AlSb (F-43m), on the r2SCAN+rVV10 structure by HSE06 hybrid DFT (remark: on the structure from r²SCAN+rVV10, of the electrons alone, at long wavelengths) => refraction index 3.15, Δn 0.000; vs observed: refractive index 3.4 (approximate)
ZrS₃ (P2₁/m, monoclinic) by HSEsol => calculated smallest direct gap 1.93 eV; vs observed: smallest direct gap 2.57 eV (ZrSe3 type, single crystal, E perpendicular to b, optical absorption)
L12 YPt₃ by HSE06+D3 => volume per atom 16.2 Å³/atom; vs observed: volume 16.93 Å³/atom (diffraction)
La3LuSe6 (Pnnm) by r2SCAN0 => calculated smallest direct gap 1.95 eV; vs observed: band gap 1.26 eV (powder, diffuse reflectance)
LiYF₄ (I4₁/a, tetragonal) by DFT (PBEsol) => calculated smallest direct gap 8.02 eV; vs observed: optical gap 10.7 eV (single crystal, reflection spectra)
PbF₂ (Fm3̄m, cubic) by rev-vdW-DF2 => polycrystalline shear modulus G 22.8 GPa, orientation-averaged Young's modulus 61.8 GPa, ν (polycrystalline) 0.356, C11 106 GPa, C12 54.2 GPa, C13 54.2 GPa; vs observed: shear modulus 22.97 GPa (fluorite, single crystal, 300 K, Hill average of single-crystal constants, ultrasonic pulse), Young's modulus 60.6 GPa (β), Poisson's ratio 0.333 (fluorite, single crystal, 300 K, Hill average of single-crystal constants, ultrasonic pulse), C11 88.8 GPa (fluorite, single crystal), C12 47.2 GPa (fluorite, single crystal)
cubic Ag₂WO₄ by r2SCAN+D3 (remark: D3 may have made this false) => lattice parameter a 9.296 Å; vs observed: a = 9.335 Å (powder X-ray diffraction)
rock-salt KCl (Fm-3m) by HSE06 hybrid DFT => Debye temperature θ_D 234 K; vs observed: Debye temperature 235 K (cubic)
CsCl-type TlI (Pm-3m) by BLYP (remark: negative for an imaginary frequency, so the structure is unstable in this method) => zone-center TO phonon frequency -25.8 cm⁻¹; vs observed: zone-centre TO phonon 53 cm⁻¹ (CsCl type, infrared absorption)
otavite (CdCO₃) (R3̄c, rhombohedral) by AM05 => volume per atom 11.6 Å³/atom; vs observed: volume 11.39 Å³/atom (diffraction)
CsGeB₃O₇ (Pna2₁, orthorhombic), r2SCAN-optimized structure by HSE06 hybrid DFT => calculated bandgap energy 6.72 eV; vs observed: band gap 5.76 eV
CoP₃ (Im3̄, cubic) by optB88-vdW => E_f -0.51 eV per atom; vs observed: formation enthalpy -48.9 kcal/mol, or -0.53 eV/atom (298 K)
TbN (Fm3̄m, cubic) by revPBE+D3 => C33 358 GPa, C44 118 GPa, C66 118 GPa
LiCa₃OsO₆ (R3̄c, rhombohedral) by optB88-vdW => lattice parameter a 9.268 Å, unit-cell edge length c 10.762 Å; vs observed: a = 9.274, c = 10.78 Å (290 K, diffraction)
perovskite TbScO₃ by LAK => lattice parameter a 5.761 Å, b-axis lattice constant 7.985 Å, unit-cell edge length c 5.481 Å; vs observed: a = 5.729, b = 7.917, c = 5.465 Å (diffraction, on the paper's own axes)
RhAs3 (Im-3) by DFT (PBE) => polycrystalline shear modulus G 73.0 GPa, orientation-averaged Young's modulus 181 GPa, ν (polycrystalline) 0.241, C11 221 GPa, C12 64.0 GPa, C13 64.0 GPa
ZrSnS3 (Pnma) by HSEsol => maximum phonon frequency at Γ with the non-analytical term correction 350 cm⁻¹
Ta₄AlC₃ MAX phase by BLYP => compression modulus 216 GPa; vs observed: bulk modulus 261 GPa (high-pressure X-ray diffraction)
γ-CuBr (F4̄3m, cubic) by r2SCAN+D4 => E_f -0.30 eV per atom; vs observed: formation enthalpy -104.6 kJ/mol (298 K)
ZnTe (F-43m), on the r2SCAN+rVV10 structure by HSE06 with spin-orbit coupling => calculated bandgap energy 2.01 eV; vs observed: band gap 2.3 eV (bulk)
VAu₂ (Cmcm, orthorhombic) by revPBE (remark: in its own antiferromagnetic order) => magnetic moment 0.00 Bohr magnetons per atom
Th3P4-type La₃S₄ by r2SCAN meta-GGA => polycrystalline shear modulus G 26.4 GPa, orientation-averaged Young's modulus 71.3 GPa, ν (polycrystalline) 0.349, C11 110 GPa, C12 62.8 GPa, C13 62.8 GPa
Zr2Co (I4/mcm) by r2SCAN+D3 => lattice parameter a 6.284 Å, unit-cell edge length c 5.548 Å; vs observed: a = 6.363, c = 5.469 Å (CuAl2 type, single crystal, single-crystal X-ray diffraction)
A7 Sb by DFT (PBEsol) => C33 53.9 GPa, C44 42.7 GPa, C66 39.9 GPa; vs observed: C33 42.73 GPa (single crystal, 298 K), C44 39.5 GPa (295 K, quoted from Pace et al.), C66 34.2 GPa (single crystal, ultrasonic pulse echo)